GLLB-SC predicts that BaSSe (Cc, No. 9) (remark: doubtful) has a hole mass (harmonic mean over directions) of 1.488 m_e.
Experimentally, CoSi2 (Fm-3m) has a work function of 4.77 eV (photoemission in ultrahigh vacuum). GGA-PBE gives the (110) surface of fluorite-type CoSi2 (Fm-3m) (5.6 Å film) a work function of 4.9 eV.
GGA-PBEsol gives the (11-20) surface of MgZnO2 (P3m1) (9.8 Å film) a mean distance to the nearest neighbour of 1.928 Å, a distance between the film's outermost nuclei of 8.235 Å and a shortest distance between two atoms of 1.868 Å.
GGA-PBEsol gives the Pb_Ga defect (site 2 of 3) in indium gallium aluminum arsenide (In₃Ga₃Al₂As₈) (P3m1, No. 156) (1 of 9 replaced) (remark: doubtful: it includes the strain energy of another functional's geometry) a substitution energy of 1.1 eV.
GGA-PBE predicts that TiGeSi2N4O2 (P1) (remark: doubtful) has a hole mass (harmonic mean over directions) of 2.687 m_e.
GGA-PBEsol gives the (100) surface of NbW2CN2 (C2) (9.1 Å film) a mean distance to the nearest neighbour of 2.105 Å, a distance between the film's outermost nuclei of 7.903 Å and a shortest distance between two atoms of 2.037 Å.
LDA gives a two-dimensional structure of HfS₂Se₂Sn (Pm, No. 6) (number of layers: 1) (remark: doubtful: it includes the strain energy of another functional's geometry) a formation energy of -0.9 eV per atom.
GGA-PBE predicts that ordered Ge₀.₅Si₂.₅N₄ (Pm, No. 6) has a lattice constant a of 7.718 Å, a lattice constant b of 2.955 Å and a lattice constant c of 7.741 Å.
PET-MAD-S 1.6 (machine-learned potential) predicts that a neutral Al vacancy in AlCu (P-6m2) (36-atom cell, Cu-rich) has a formation energy of 0.6 eV.
GGA-PBEsol gives the (110) surface of beta1-NiZn (P4/mmm) (7.5 Å film) a mean distance to the nearest neighbour of 2.445 Å, a distance between the film's outermost nuclei of 5.815 Å and a shortest distance between two atoms of 2.407 Å.
r²SCAN gives the neutral Sb_As defect in AsIn₃PSb (Cm, No. 8) (36-site supercell, all Δμ = 0 relative to the elemental phases) (remark: doubtful: it includes the strain energy of another functional's geometry) a formation energy of 0.5 eV.
GGA-PBEsol predicts that the (010) facet of titanium molybdenum nitride (TiMo₃N₂) (Imm2, No. 44) (film thickness 8.4 Å) has a mean distance to the nearest neighbour of 2.044 Å, a distance between the film's outermost nuclei of 6.705 Å and a shortest distance between two atoms of 1.979 Å.
PET-MAD-S 1.6 (machine-learned potential) predicts that PtPdSi2 (P21/m) has a bulk modulus of 157 GPa.
revTPSS predicts that B₃N₂P (P3m1, No. 156) has a density of states within about 0.4 eV of the Fermi level of 0.040 states/eV per atom.
GGA-PBE predicts that the (001) facet of Co (cobalt) (Fm3̄m, No. 225) (film thickness 14.1 Å) has a density of states at the Fermi level of 1.200 states/eV per atom, a spin polarisation near the Fermi level of -76.26 % and a largest spin moment on one atom of 1.923 μB.
r²SCAN+SOC predicts that InGaAlAs3 (P63mc) (remark: doubtful: it includes the strain energy of another functional's geometry) has a formation energy of -0.5 eV per atom.
rev-vdW-DF2 predicts that Mo₂SSe₇Sn₂ (P3m1, No. 156) has a lattice constant a of 3.471 Å and a lattice constant c of 26.01 Å.
GGA-PBE predicts that a neutral C vacancy (site 1 of 5) in TaSi4C5 (P3m1) (40-atom cell) has a density of states within about 0.4 eV of the Fermi level of 0.178 states/eV per atom.
GGA-PBEsol gives Cl substituting for N (next to 2 Hf and 4 Zr) in HfZr3N4 (Imm2) (6.25% Cl) a density of states within about 0.4 eV of the Fermi level of 0.278 states/eV per atom.
GGA-PBE gives Sb substituting for Ta in a sheet of TaWSe4 (12.5% Sb) a work function of 5.2 eV.
revPBE+D3 gives Cd₂ClP(112̄0) surface (R3m, No. 160) (film thickness 6.5 Å) an electron affinity of 3.5 eV.
GGA-PBE gives the (010) facet of InSb (indium antimonide) (Pmmn, No. 59) (film thickness 9.0 Å) a surface energy of 0.3 J/m².
PBE0@PBE gives the (010) surface of In3Al2GaP3As3 (Cm) (6.1 Å film) an electron affinity of 4.2 eV.
GGA-PBE predicts that the (100) facet of molybdenum boride (Mo₃B₂) (P4/mbm, No. 127) (film thickness 6.0 Å) has a theoretical band gap of 0.0 eV.